Calculations on Cu5Pb (C2/m) with DFT-r2SCAN yield a computed band gap of 0.00 eV.
With MS-B86bl, we obtain for V₅Mo₃ (#123) (uniaxial strain ∥ [001]: +2.4%) a density of states within about 0.2 eV of the Fermi level of 1.074 states/eV per atom.
As measured, SiO2 (P3221) has a volume of 12.55 Å³/atom (diffraction). Calculations on silica (SiO₂) (#40) with DFT-r2SCAN yield a volume of 15.2 Å³/atom.
With PBEsol+SOC, we obtain for Re₅Ga (#65) a density of states within about 0.2 eV of the Fermi level of 0.946 states/eV per atom.